First-principles data

CuNiSe2 (P-1), (101) surface, no spin by RPBE → work function Φ 5.18 eV
W3Al2Si4 (C2) by DFT (r2SCAN) → density 9.54 g/cm3, decomposition energy (negative if stable) -1 meV/atom, cohesive energy (E$_{coh}$) 5.80 eV/atom, electronic density of states at the Fermi level N(E$_{F}$) 0.37 per eV per atom
LiVO3 (R-3), (10-17) surface by DFT (r2SCAN) → surface formation energy 0.47 J/m2
osarsite (OsAsS) (P21/c) by r2SCAN+rVV10 → elongation of the equilibrium crystal shape 1.05, Wulff shape flatness 1.014, Wulff area ratio A$_{hkl}$/A$_{total}$ for the dominant form 20 %, weighted surface energy γ̄ (Wulff shape) 1.85 J/m2, formation energy E$_{f}$ of 5 nm NPs -0.212 eV/atom, equilibrium morphology sphericity 0.93
orthorhombic Fe$_{5}$Ga$_{3}$ (Cmmm), (221) slab by DFT (r2SCAN) → work function Φ 4.65 eV
rhombohedral Zr$_{3}$C$_{2}$ (R$\bar{3}$m) by DFT (r2SCAN) → elongation of the equilibrium crystal shape 1, Wulff shape flatness 1.47, weighted surface energy γ̄ (Wulff shape) 1.71 J/m2, formation energy E$_{f}$ of 5 nm NPs -0.616 eV/atom
hexagonal Ca$_{3}$SbBO$_{3}$ (P6$_{3}$/mmc), carriers: electrons by hybrid DFT (HSE06) → HSE06 conduction-band effective mass in the light-mass direction 0.51 m0, maximum eigenvalue of the electron effective mass tensor at the HSE06 level 1.58 m0, assured HSE06 electron DOS effective mass 1.59 m0, n-type Fermi surface complexity factor N$_{v}$*K* from HSE06 3.7, assured n-type complexity factor calculated with the HSE06 hybrid functional 3.7, smallest HSE06 direct gap between the first and second conduction bands near the band edge 0.09 eV
monoclinic AgTa$_{2}$Te$_{4}$ (Pm) by r2SCAN+rVV10 → formation energy per atom -0.34 eV/atom
stannite-type Cu$_{2}$CdSiTe$_{4}$ by the study of doping limits (r2SCAN, against HSE06's band edges) → n-type Fermi-level pinning position below the conduction band edge 0.701 eV, p-type pinning level E$_{pin}$ − E$_{VBM}$ -0.05 eV
rhombohedral NaV$_{6}$Se$_{8}$ (R$\bar{3}$) by r2SCAN+rVV10 → specific surface energy of the easiest face in its most favourable termination 0.50 J/m2
orthorhombic Hf$_{3}$HgC (Cmcm), (100) slab, slab: large by DFT (r2SCAN) → E$_{ads}$(H) from r2SCAN -1.33 eV
tetragonal BeHgGe$_{2}$P$_{4}$ (I$\bar{4}$) by hybrid DFT (HSE06) → calculated E$_{g}$ 1.60 eV
hexagonal Sc$_{2}$TlP (P6$_{3}$/mmc) by r2SCAN+rVV10 → density 6.19 g/cm3, decomposition energy (negative if stable) 3 meV/atom, cohesive energy (E$_{coh}$) 4.62 eV/atom, electronic density of states at the Fermi level N(E$_{F}$) 0.61 per eV per atom
orthorhombic Sc$_{3}$Se (Pnma) by r2SCAN+rVV10 → density 4.10 g/cm3, decomposition energy (negative if stable) 20 meV/atom, cohesive energy (E$_{coh}$) 4.75 eV/atom, electronic density of states at the Fermi level N(E$_{F}$) 0.27 per eV per atom
orthorhombic TaPd$_{12}$In$_{3}$ (Cmmm), (241) slab by DFT (r2SCAN) → work function Φ 4.68 eV
orthorhombic Ca$_{2}$In$_{2}$O$_{5}$ (Pnma) by DFT (r2SCAN) → bulk modulus B 109 GPa
tetragonal HfZr$_{2}$Ni$_{4}$Sb$_{4}$ (I$\bar{4}$2m) by DFT (r2SCAN) → cell volume per atom 20.0 Å3/atom
cubic ZrOSe (P2$_{1}$3) by an optimally tuned hybrid (PBE-based, with a spin-orbit correction) → calculated E$_{g}$,dir − E$_{g}$,fund (OT hybrid functional) 0.70 eV
cubic AuBiAs (P2$_{1}$3) by DFT (r2SCAN) → modulus of rigidity 24 GPa, tensile modulus 66 GPa
BiHg4S2Cl5 (P21) by hybrid DFT (HSE06) → calculated E$_{g}$ (direct) 3.27 eV, calculated band gap including spin-orbit coupling 2.64 eV; vs experiment: band gap 2.52 eV (powder, diffuse reflectance)
tetragonal CuRuO$_{4}$ (I4$_{1}$md) by DFT (r2SCAN) → bulk modulus B 204 GPa
orthorhombic MgSnAsP (I2$_{1}$2$_{1}$2$_{1}$), (010) slab by r2SCAN+rVV10 → surface formation energy 0.91 J/m2
Ti$_{2}$ZnN MAX phase by DFT (r2SCAN) → density 5.59 g/cm3, decomposition energy (negative if stable) 38 meV/atom, cohesive energy (E$_{coh}$) 5.04 eV/atom, electronic density of states at the Fermi level N(E$_{F}$) 0.47 per eV per atom
scandium orthoaluminate perovskite (Pnma) by r2SCAN+rVV10 → bulk modulus B 233 GPa; vs experiment: bulk modulus 218 GPa (GdFeO3-type perovskite, isothermal, from high-pressure compression)